Computed values

DFT (PBEsol) predicts that iron distannide (No. 70) (ferromagnetic (010) planes stacked antiferromagnetically) has a mass per unit volume of 8.956 g/cm^3 and an avg. NN distance rNN of 2.656 Å. r2SCAN+rVV10 predicts that C12H8N2Te4 (P-1) has a volume per atom of 12.8 Å³/atom. MS1 gives Al1 Rh1 Ru1 Ti1 (No. 216) a ΔHf of -1.10 eV per atom. rev-vdW-DF2 predicts that GeSnS2Te2 (P-3m1) has a ΔHf of -0.11 eV per atom. M06-SX gives Hg3 Mg1 Se1 Te3 (No. 156) a conduction-band effective mass of 0.04 m_e. DFT (PBEsol) predicts that Fe2 Ga5 Sr1 (No. 71) has a calculated band-gap energy of 0.00 eV. DFT-LDA predicts that lutetium hafnate (No. 12) (remark: doubtful: it includes the strain energy of another functional's geometry) has a ΔHf of -3.73 eV per atom. TASK gives CaPbSeO6 (P312) (remark: doubtful) a reciprocal of the direction-averaged inverse hole effective mass of 4.735 m_e. DFT (PBEsol) gives WNi2 (Cmcm) (+2% biaxial strain in the (001) plane) a density of states within about 0.2 eV of the Fermi energy of 0.737 states/eV per atom, a strain energy Es of 15.10 meV atom⁻¹ and a direction-averaged in-plane stress σip (positive for tension) of 9.858 GPa. PBEsol+SOC predicts that Ga1 O6 V2 (No. 12) has a magnetic moment per atom of 0.11 μ_B/atom. r2SCAN meta-GGA predicts that Cu2 Se2 Sr1 (No. 164) has a conduction-band effective mass of 0.13 m_e. SevenNet-l3i5 (machine-learned potential) predicts that CsCl-type TiRu (-1% [111] uniaxial strain) has a volume per atom of 14.6 Å³/atom. In experiments on unstrained TiRu (Pm-3m), the volume is 14.42 Å³/atom (diffraction).